A Rb atom occupying a Ba lattice site in cubic ZrBaO3 (space group Pm-3m) (1 out of 8) was studied in PBEsol, where its theoretical widest gap near the Fermi level equals 3.207 eV and its theoretical gap between filled and empty levels equals 0.000 eV. Experiment gives undoped ZrBaO3 (Pm-3m) a band gap of 4.93 eV (powder, diffuse reflectance).
A neutral vacant Nb site (site 5 of 5) in Nb7MoN8 (niobium molybdenum nitride) (space group Pmm2) (32-atom cell, chemical potentials of the pure elements) was studied in rev-vdW-DF2 (remark: doubtful: it includes the strain energy of another functional's geometry), where its defect formation energy equals 2.53 eV.
Within LDA, a Bi atom occupying a Nb lattice site in 1T-NbSe2 (dopant: Bi, 25%) is found to have a density of states within about 0.4 eV of the Fermi level of 0.428 states/eV per atom.
Within PBE+D3, wurtzite CdO(11-20) surface (3.6 Å thick film) is found to have an ionization potential of 6.01 eV.
V3IrO8 (space group P2/m) was studied in LDA, where its density of states within about 0.4 eV of the Fermi level equals 0.584 states/eV per atom, its spin polarisation near the Fermi level equals 36.21 % and its largest spin moment on one atom equals 0.614 μB.
An As atom occupying a P lattice site in MoP (molybdenum phosphide) (space group P3m1) (1 out of 18) was studied in PBEsol, where its density of states within about 0.4 eV of the Fermi level equals 0.395 states/eV per atom.
A (001) surface slab of ScAu2 intermetallic (~13 Å thick) was studied in r2SCAN, where its work function equals 4.77 eV.
Within r2SCAN+D3(BJ), VMo3Te8 (vanadium molybdenum telluride) (space group Pm) is found to have a mean distance from Te to its 3 nearest neighbours of 2.736 Å.